[MACE-MPA-0 (machine-learned potential)] Sc₃MoSn₂N₂ (P3m1, #156): formation energy per atom = -1.00 eV/atom
[PET-MAD-S 1.6 (machine-learned potential)] Cd7ZnTe8 (P3m1): V/N = 34.4 Å³/atom
[DFT (LDA)] CsLiZnO₂ (P3m1, #156): hole effective mass m_h* harmonically averaged over directions = 2.369 m0
[DFT (LDA)] ordered Sn₀.₁₂₅Si₀.₈₇₅C (R3m, #160): formation energy per atom = -0.07 eV/atom
[AM05] ordered Ga₀.₂Al₀.₈P (I4̄, #82), +1% (110) biaxial strain, out-of-plane dimension fixed: theoretical E_g (direct) = 1.967 eV
[DFT (LDA)] infinite-layer SrCuO2 (P4/mmm): formation energy per atom = -2.04 eV/atom
[evGW0@r2SCAN] CsScSe₂ (R3̄m, #166): theoretical band gap E_g = 3.00 eV
[PET-OMat-S (machine-learned potential)] Ag₃Pd (I4/mmm, #139), fixed Ag₃Cu cell: lowest q = 0 optical phonon frequency ν_opt (minus sign if imaginary) = 123.6 cm-1
[DFT-r2SCAN] tetragonal barium dioxide, [001]–[110] shear strain: +1.2%: lowest q = 0 optical phonon frequency ν_opt (minus sign if imaginary) = 168.7 cm-1, average high-frequency dielectric constant = 3.357, long-wavelength refractive index n_∞ averaged over polarisation directions = 1.832; vs lab value: unstrained BaO2 (I4/mmm): refractive index = 1.85 (at 589 nm, greatest principal value)
[rVV10] β-arsenic(III) telluride, +1.6% isotropic strain within the (0001) plane: lowest q = 0 optical phonon frequency ν_opt (minus sign if imaginary) = -59.22 cm-1
[DFT-PBEsol] Ba₂CN₂BrCl (Cm, #8): polycrystalline shear modulus in the Voigt-Reuss-Hill approximation = 11.29 GPa, E_VRH = 30.79 GPa, maximum zone-centre vibrational frequency of the computational cell = 1991 cm-1, Ba₂CN₂Br₂–Ba₂CN₂Cl₂ mixing energy (C2/m endmembers as reference) = 5.685 meV atom⁻¹, isotropic Poisson ratio (VRH) = 0.364, longitudinal wave velocity of the polycrystalline aggregate = 3.596 km/s
[AK13] PbMg₃Se₂Te₂ (Amm2, #38): theoretical E_g (direct) = 3.215 eV
[DFT-r2SCAN] stannite Cu2CdSnSe4 (I-42m): V/N = 24.6 Å³/atom; vs lab value: volume = 24.26 Å³/atom (diffraction)
[PET-OMAD-S (machine-learned potential)] MoSi₂C₃ (I4̄m2, #119): formation energy per atom = 0.17 eV/atom
[DFT-r2SCAN] BeCdSeTe (Pmm2): maximum zone-centre vibrational frequency of the computational cell = 458.5 cm-1, Be₂SeTe–Cd₂SeTe mixing energy (P4̄m2 endmembers as reference) = 66.91 meV atom⁻¹
[DFT (LDA)] MgZn₃Hg₂S₅Se (Cm, #8): V/N = 21.6 Å³/atom
[PET-OMat-S (machine-learned potential)] Cu₃In₂AlO₆ (C2/m, #12): bulk modulus = 136 GPa
[DFT-HSE06] Pb₂ZnSnSe₄ (R3̄m, #166): formation energy per atom = -0.50 eV/atom
[PET-OMAD-S (machine-learned potential)] BaCa3Se4 (Pm-3m): polycrystalline shear modulus in the Voigt-Reuss-Hill approximation = 28.25 GPa, E_VRH = 70.91 GPa, maximum zone-centre vibrational frequency of the computational cell = 191.2 cm-1, BaSe–CaSe mixing energy (Fm3̄m endmembers as reference) = 93.18 meV atom⁻¹, isotropic Poisson ratio (VRH) = 0.255, longitudinal wave velocity of the polycrystalline aggregate = 4.529 km/s
[HSE12s] PtPd₂Tl (C2/m, #12): V/N = 16.5 Å³/atom
[DFT-HSE06] V₄AuGa (Cmmm, #65): electronic density of states near the Fermi level (within about 0.2 eV) = 0.651 states/eV per atom
[DFT-r2SCAN] K₃F₂Br (Immm, #71), +1.5% strain applied along the [100] axis: strain energy = 0.377 meV atom⁻¹, stress along the uniaxial loading direction (positive for tension) = 0.318 GPa
[PET-OMat-S (machine-learned potential)] PbHg₄S₃Se₂ (C2/m, #12): polycrystalline shear modulus in the Voigt-Reuss-Hill approximation = 8.91 GPa, E_VRH = 25.21 GPa, isotropic Poisson ratio (VRH) = 0.415, longitudinal wave velocity of the polycrystalline aggregate = 2.648 km/s, polycrystalline shear wave velocity = 1.007 km/s, Debye temperature from elastic wave velocities = 118.1 K
[GW (G0W0 from r2SCAN)] Ag2HgGeTe2S2 (C2): theoretical band gap E_g = 0.64 eV